Calculated properties

Compound  Space group  Case  Functional  Remark  Net moment [μB per atom]  observed
MnFe5Ga2  I4/mmm  -  GGA-PBEsol  -  1.4  -
MnPt₃  P6₃/mmc, No. 194  -  AM05  -  1.1  MnPt3 (Pm-3m): saturation moment per atom = 1.01 μB
Pd₃NiAu₂  P4/mmm, No. 123  FM spin arrangement  GGA-PBEsol  -  0.2  -
K2MnCl4Br2  I4/mmm  -1.2% uniaxial strain along [001]  r2SCAN meta-GGA  -  0.3  -
PuIn₃  P4/mmm, No. 123  -  r2SCAN+SOC  not the ground state  0.0  -
CeGa  Cmcm  -  rMS-RPBEl  -  0.6  -
Mo3VTe8  Pmm2  -  HSE06 hybrid DFT  -  0.1  -
B2 TiCo  Pm-3m  -  DFT-LDA  -  0.0  -
Fe₂MnPd  Fm3̄m, No. 225  -  PBEsol+SOC  -  2.3  -
TaMn₄Au  F4̄3m, No. 216  -  TM  -  0.4  -
PbMnWO6  P312  -  WC  -  0.3  -
grattarolaite (Fe₃PO₇)  R3m, No. 160  -  vdW-DF2  not the ground state  1.3  -
Fe₄CoSb₄  I4/m, No. 87  -  DFT-LDA  -  1.1  -
Co₂Ag₂CuRh  C2/m, No. 12  -  HSE06 hybrid DFT  -  0.8  -
MnS  P6₃mc, No. 186  -  HSE06 hybrid DFT  not the ground state  2.5  -
VTe₂  Pa3̄, No. 205  -  r2SCAN+rVV10  -  1.0  -
CoZr₄N₅  I4/m, No. 87  -  LDA (VWN)  not the ground state  0.2  -
Cu₂VCl₆  R3, No. 146  -  r2SCAN+D3(BJ)  -  0.1  -
BaPrAlO4  Cmcm  -  PBEsol+SOC  -  0.3  -
Pb₂RuTaO₆  P4/mmm, No. 123  pressure: 10 GPa  TPSS  -  0.1  -
Fe₂CoGe  F4̄3m, No. 216  ε_biax = +2% in the (110) plane, all other strains zero  r2SCAN meta-GGA  -  1.5  unstrained Fe2CoGe (F-43m): saturation moment per atom = 1.25 μB (polycrystal, 5 K, SQUID magnetometry at 5 T)
NbCr3C4  Pm-3m  -2% biaxial strain in the (001) plane  GGA-PBEsol  -  0.3  -
LaFeSe3  Pnma  -  MS-B86bl  -  0.5  -
MnNb₂O₆  P4₂/mnm, No. 136  -  r2SCAN meta-GGA  -  0.6  -